formula & symmetry & system & experimental value & theory & result \\
\hline
RbRu2O5F & Cm & - & - & r²SCAN+rVV10 & theoretical density 4.46 g/cm3; decomposition energy ΔE_d (compound minus competing phases) 53 meV per atom; cohesive energy (E_coh) 4.70 eV atom⁻¹ \\
tetragonal FeGa3 & #136 & - & formation enthalpy -99.2 kJ/mol (powder, 298 K, direct synthesis calorimetry) & DFT-PBE & formation enthalpy -0.23 eV atom⁻¹ \\
hexagonal MnGe & #194 & - & - & DFT (r2SCAN) & theoretical density 6.51 g/cm3; decomposition energy ΔE_d (compound minus competing phases) 30 meV per atom; cohesive energy (E_coh) 3.68 eV atom⁻¹; electronic DOS g(E_F) 0.27 per eV per atom \\
BaBO2Cl & P21 & - & - & r²SCAN+rVV10 & magnetization M 0.00 μB per atom \\
MnV2O7 & C2 & element: Li & - & r²SCAN+U & average lithium insertion voltage 4.14 V; Li insertion capacity 97 mAh/g \\
trigonal CuCrF6 & #163 & - & - & r²SCAN+U & theoretical density 4.48 g/cm3; decomposition energy ΔE_d (compound minus competing phases) 19 meV per atom \\
EuPdTe & P63/mmc & - & - & DFT-PBE & formation enthalpy -1.14 eV atom⁻¹ \\
BaTi6S8 & P-6 & - & - & DFT (r2SCAN) & magnetization M 0.02 μB per atom \\
monoclinic LaFeNi2 & #12 & - & - & DFT (r2SCAN) & theoretical density 8.17 g/cm3; decomposition energy ΔE_d (compound minus competing phases) 118 meV per atom; cohesive energy (E_coh) 4.57 eV atom⁻¹; electronic DOS g(E_F) 0.69 per eV per atom \\
monoclinic Hf3BN & #11 & - & - & DFT (r2SCAN) & formation enthalpy -1.18 eV atom⁻¹ \\
NbNiSi & Pnma & - & - & DFT (r2SCAN) & theoretical density 7.43 g/cm3; decomposition energy ΔE_d (compound minus competing phases) -47 meV per atom; cohesive energy (E_coh) 6.01 eV atom⁻¹; electronic DOS g(E_F) 0.61 per eV per atom \\
Fe5Ti3O12 & P1 & - & - & r²SCAN+U & magnetization M 0.00 μB per atom \\
rhombohedral KTaBr3Cl3 & #160 & - & - & HSEsol & calculated E_gap 3.01 eV \\
CaN2 & I4/mmm & - & - & DFT-PBE & formation enthalpy -0.48 eV atom⁻¹ \\
orthorhombic MnI2 & #58 & - & - & PBE, unrelaxed & mean altermagnetic splitting ⟨ΔE⟩ (GGA-PBE) 0.059 eV; PBE maximum altermagnetic splitting ΔE_max 0.30 eV; largest PBE site magnetic moment 4.38 Bohr magnetons \\
Ta3FeB3 & Cmcm & - & - & DFT (r2SCAN) & volume per atom 11.2 A^3/atom \\
tetragonal Sr5Fe4O10 & #139 & - & - & r²SCAN+U & formation enthalpy -2.44 eV atom⁻¹ \\
stannite Cu2ZnGeS4 & #121 & - & - & r²SCAN+rVV10 & magnetization M 0.00 μB per atom \\
orthorhombic NaGd2CrS5 & #63 & - & - & DFT-PBE & theoretical density 4.56 g/cm3; decomposition energy ΔE_d (compound minus competing phases) 120 meV per atom; cohesive energy (E_coh) 4.59 eV atom⁻¹ \\
hexagonal Cs3Al2TaO7 & #194 & - & - & DFT (r2SCAN) & calculated minimum direct band gap 4.24 eV; calculated fundamental gap including spin–orbit effects 4.18 eV \\
triclinic K2TlFe3O6 & #1 & - & - & hybrid DFT (HSE06) & calculated E_gap 3.87 eV \\
cubic Ti4C3N & #221 & - & - & DFT (r2SCAN) & bulk modulus B 274 GPa \\
monoclinic Cs4EuSi2Se6 & #5 & - & - & DFT-PBE & calculated E_gap 0.57 eV \\
monoclinic Ca4SeS3 & #13 & - & - & r²SCAN+rVV10 & volume per atom 23.6 A^3/atom \\
CsCd3ScS5 & R3m & - & - & DFT (r2SCAN) & theoretical density 4.36 g/cm3; decomposition energy ΔE_d (compound minus competing phases) 41 meV per atom; cohesive energy (E_coh) 3.51 eV atom⁻¹ \\
monoclinic TlIrTeBr2 & #12 & - & - & r²SCAN+rVV10 & formation enthalpy -0.54 eV atom⁻¹ \\
silicane (SiH) & #164 & - & - & hybrid DFT (HSE06) & calculated minimum direct band gap 3.04 eV \\
triclinic MnTcO4 & #2 & - & - & r²SCAN+U & magnetization M 0.00 μB per atom \\
orthorhombic CaMnO3 & #70 & - & CaMnO3 (Pnma): optical gap 1.55 eV (at room temperature, from the onset of optical conductivity) & r²SCAN+U & calculated minimum direct band gap 2.48 eV \\
hexagonal KLiBeF4 & #173 & - & - & evGW0 from r²SCAN & minimum direct band gap (evGW0) 12.82 eV \\
orthorhombic Li2MgTiO4 & #44 & - & - & r²SCAN+U & formation enthalpy -2.89 eV atom⁻¹ \\
trigonal Mn2VF6 & #162 & - & - & hybrid DFT (HSE06) & formation enthalpy -2.98 eV atom⁻¹ \\